DFT results

Crystal, Space group, Case, Theory, Remark, Result, measured
Ni8CN, P4/mmm, spins alternating (100) planes, DFT-PBE, doubtful, spin polarization around the Fermi energy -40.36 %, -
Fe2Mo, P63/mmc, -, DFT-PBEsol, "doubtful: the average over energy may be far from the value at the Fermi level itself, and can even change the other way", spin polarization around the Fermi energy 9.11 %, -
hexagonal CuIn2SnO6, "P-6m2, no. 187", on the lattice of CdIn2SnO6, DFT-r2SCAN, doubtful, spin polarization around the Fermi energy -55.68 %, -
tetragonal Fe2Co2N, "P4/mmm, no. 123", -1.2% biaxial strain in the (001) plane, DFT-PBE, doubtful, spin polarization around the Fermi energy -41.47 %, -
monoclinic EuYbMg4Bi4, "C2/m, no. 12", -, DFT-PBEsol, 4f moments left out, spin polarization around the Fermi energy 90.15 %; largest on-site spin moment 6.632 Bohr magnetons, -
orthorhombic W2TiVO8, "Immm, no. 71", +2.4% biaxial strain in the (001) plane, DFT-PBE, not the ground state, spin polarization around the Fermi energy 26.69 %; mean biaxial stress (tension positive) 12.47 GPa, -
cubic MgCu3O4, "P-43m, no. 215", -, DFT-PBE, doubtful, spin polarization around the Fermi energy -43.69 %, -
LaMn2Si2, I4/mmm, +1.5% uniaxial strain along [110], DFT-PBE, -, spin polarization around the Fermi energy -18.10 %; largest on-site spin moment 1.943 Bohr magnetons; strain energy E_s 2.244 meV atom⁻¹; uniaxial stress σ (positive in tension) 2.814 GPa, "unstrained LaMn2Si2 (I4/mmm): ordered moment = 2.4 μB (for Mn, roughly, the total moment in a canted structure, at 2 K, by neutron diffraction)"
K2AgCoF6, Fm-3m, -, DFT-PBEsol, -, spin polarization around the Fermi energy -71.10 %; largest on-site spin moment 2.529 Bohr magnetons, -
hexagonal Ni3Pd, "P6_3/mmc, no. 194", -, DFT-PBE, -, spin polarization around the Fermi energy -83.05 %; largest on-site spin moment 0.748 Bohr magnetons; energy relative to the Fm-3m phase -75.82 meV atom⁻¹, -
hexagonal NbMoCo6, "P-6m2, no. 187", -0.75% uniaxial strain along [0001], DFT-PBE, doubtful, spin polarization around the Fermi energy 0.86 %, -
CsCoCl3, P63/mmc, at 1 GPa, DFT-PBEsol, -, spin polarization around the Fermi energy -98.82 %; largest on-site spin moment 2.406 Bohr magnetons, "CsCoCl3 (P63/mmc): ordered moment = 3.11 μB (for Co, extrapolated to 0 K, by neutron diffraction, on a single crystal)"